Simulation summary

Mg3Cd3S4Se2 (space group P3m1), +1.5% equibiaxial strain in (0001) by M08-HX -> calculated minimum direct band gap 4.557 eV
TaW5Mo (space group Fmm2), -4.5% equibiaxial strain in (001) by GAM -> mean density of states in a window of roughly ±0.2 eV centred on EF 0.408 states/eV per atom
Ge2SeTe (space group Pmn2_1) by evGW0@PBEsol -> calculated band gap 0.65 eV
Mg2Pt4AlGa3 (space group C2/c) by r2SCAN meta-GGA -> ΔEf -0.79 eV atom⁻¹
FeCo2Ga (space group Fm-3m), P = 1.5 GPa by r2SCAN meta-GGA -> V/N 11.3 A^3/atom; vs expt.: FeCo2Ga (Fm-3m) at ambient pressure: volume 11.80 Å³/atom (diffraction)
SrZnSi (space group P-6m2) by GGA-PBEsol -> C13 22.58 GPa, C33 87.47 GPa, C44 32.84 GPa, νH 0.209, longitudinal sound velocity vl (polycrystalline) 5.018 km s⁻¹, transverse sound velocity vt of the polycrystalline aggregate 3.044 km s⁻¹
PbHfS3 (space group R-3c) by sX-LDA -> calculated band gap 1.47 eV
CsCl-type SrTe (space group Pm-3m) by r2SCAN meta-GGA -> harmonic mean of the directional hole effective masses 0.283 m_e, median of the optical transition energies 4.759 eV
MnFe4Al3 (space group P4/mmm), +2% [001] uniaxial strain, lateral dimensions fixed by HISS (remark: doubtful: the cell isn't fully relaxed) -> calculated band gap 0.00 eV
CH6N4O4 (space group P21/c), at 8 GPa by TASK -> calculated minimum direct band gap 2.281 eV
orthorhombic perovskite MgTiO3 (space group Pnma) by GGA-PBEsol -> harmonic mean of the directional hole effective masses 0.705 m_e, median of the optical transition energies 5.156 eV
Sn2MnSe3S3 (space group Cm), +1.5% (001) biaxial strain, out-of-plane dimension fixed by rVV10 -> magnetic moment per atom 0.33 μB/atom
Fe7Pt (space group Cmmm), -1% biaxial strain in the (010) plane by GGA-PBEsol -> maximum first-shell bond length around iron 3.007 Å, perpendicular strain ε⊥ along the (010) normal 0.704 %
Mg2HgBeTe4 (space group P3m1) by M08-SO -> calculated band gap 3.10 eV
Hf4Cr2IrRh (space group P4/mmm) by SevenNet-l3i5 (machine-learned potential) -> bulk elastic modulus 162 GPa
PtFe15 (space group Pm-3m) by PBEsol+DMFT -> largest long-lived d-shell local moment in the paramagnetic state 1.884 μB, largest instantaneous d-shell magnetic moment 2.396 μB
Al3Se4 (space group R-3m) by rev-vdW-DF2 -> mean density of states in a window of roughly ±0.2 eV centred on EF 0.183 states/eV per atom
TiWIrCu (space group Pm) by r2SCAN meta-GGA -> ΔEf -0.18 eV atom⁻¹
SrAl2S4 (space group I422) by PET-MAD-S 1.6 (machine-learned potential) -> V/N 23.6 A^3/atom
Pb4Nb2O9 (space group P6_3/m) by SevenNet-l3i5 (machine-learned potential) -> C44 7.77 GPa, νH 0.415, longitudinal sound velocity vl (polycrystalline) 3.624 km s⁻¹, transverse sound velocity vt of the polycrystalline aggregate 1.383 km s⁻¹, Debye temperature (elastic) 182.5 K
SrCdYTaO6 (space group F-43m) by SCAN -> calculated band gap 2.45 eV
Ba2UMnS6 (space group Fm-3m), +1.5% [110] uniaxial strain, lateral dimensions fixed by r2SCAN meta-GGA -> highest spin magnetic moment among all atomic sites 4.189 μB, elastic strain energy 1.598 meV/atom, stress along the uniaxial loading direction (positive for tension) 1.413 GPa
Li2CdGeS3Se (space group Cm) by PET-OMat-S (machine-learned potential) -> arithmetic mean of the Voigt and Reuss shear moduli 17.57 GPa, E_VRH 45.71 GPa, νH 0.301, longitudinal sound velocity vl (polycrystalline) 4.231 km s⁻¹, transverse sound velocity vt of the polycrystalline aggregate 2.258 km s⁻¹, Debye temperature (elastic) 265.9 K
Al3As2Sb (space group P31m) by r2SCAN meta-GGA -> V/N 25.0 A^3/atom
Pb3Cd2S5 (space group I4/mmm), +1.5% biaxial strain in the (100) plane by HISS+SOC -> me* 0.21 m_e
Nb2PtAl3 (space group P6_3/mmc) by SevenNet-l3i5 (machine-learned potential) -> V/N 15.8 A^3/atom
Nb2MoRu (space group Fm-3m) by SOGGA11 -> bulk elastic modulus 217 GPa
AuNCO (space group Pm) by GW (G0W0 from HSE06) -> calculated band gap 1.73 eV
FeCoPtNi5 (space group Pmm2) by HSEsol -> mean density of states in a window of roughly ±0.2 eV centred on EF 0.330 states/eV per atom, spin polarization P close to the Fermi level -46.67 %, highest spin magnetic moment among all atomic sites 3.351 μB
AuCuS (space group Cmcm) by GGA-PBEsol -> V/N 17.9 A^3/atom
paramontroseite VO2 (space group Pnma) by r2SCAN meta-GGA -> V/N 10.5 A^3/atom; vs expt.: volume 11.21 Å³/atom (diffraction)
Ti2GaC (space group R3m), +1% uniaxial strain along [1-100] by SevenNet-0 (machine-learned potential) -> elastic strain energy 0.788 meV/atom, stress along the uniaxial loading direction (positive for tension) 1.828 GPa